- CaCl2-type CaBr2: PBE volume 34 A^3/atom; vs experiment: volume 32.74 Å³/atom (diffraction)
- YFe3 (R-3m): HSEsol volume 16 A^3/atom
- CuAl2O4 spinel: HSEsol volume 9 A^3/atom; vs experiment: volume 9.33 Å³/atom (diffraction)
- kamiokite (Fe2Mo3O8): B3LYP volume 11 A^3/atom; vs experiment: volume 11.20 Å³/atom (diffraction)
- CoCO3 (R-3c): r²SCAN+D3 (remark: D3 may have made this false) volume 9 A^3/atom; vs experiment: volume 9.39 Å³/atom (diffraction)
- orthorhombic CrB: revTPSS volume 8 A^3/atom; vs experiment: volume 8.50 Å³/atom (diffraction)
- wüstite (FeO): LDA volume 9 A^3/atom; vs experiment: volume 10.12 Å³/atom (298 K, diffraction)
- orthorhombic LuFeO3 (Pnma): PBE volume 11 A^3/atom; vs experiment: volume 10.94 Å³/atom (diffraction)
- Na3VB6O13 (P212121): PBE0 (remark: it relaxed far from the starting structure) volume 11 A^3/atom; vs experiment: volume 10.77 Å³/atom (273 K, diffraction)
- BaTi4O9 (Pmmn): LDA volume 12 A^3/atom
- CsCl-type ScAl: MACE-MPA-0 (a learned potential that was trained on PBE), at its own relaxed structure and not DFT's volume 20 A^3/atom
- delafossite CoPdO2 (R-3m): LAK volume 11 A^3/atom